Computed values

silver tetracyanoborate (AgBC4N4) [P-43m, No. 215] / DD-r2SCANH / theoretical band-gap energy: 8.51 eV
TiCo2CuAlGa [Pmm2, No. 25], Pmm2 chemical order, 0% hetero-pairs / PBEsol / theoretical band-gap energy: 0.00 eV
Sn3AsO4F3 [R3, No. 146] / DSH / theoretical band-gap energy: 5.89 eV
CoPtNi2Ge2 [P4mm] / r2SCAN / theoretical band-gap energy: 0.00 eV
Mn2Ga2S5 [P63/mmc, No. 194] / HSE06 (remark: not the ground state) / theoretical band-gap energy: 1.10 eV; vs experimental value: Mn2Ga2S5 (P-3m1): band gap 1.58 eV (powder, diffuse reflectance)
MoW3Te8 [Imm2], +2% biaxial strain in the (010) plane, other dimensions held / PBE0 / theoretical band-gap energy: 1.72 eV
Ba2ZnO3 [P-3m1] / HSE06 / theoretical band-gap energy: 3.31 eV
Fe3MnPtNi7 [Pmmm] / HSE12s (remark: doubtful: the cell isn't fully relaxed) / theoretical band-gap energy: 0.00 eV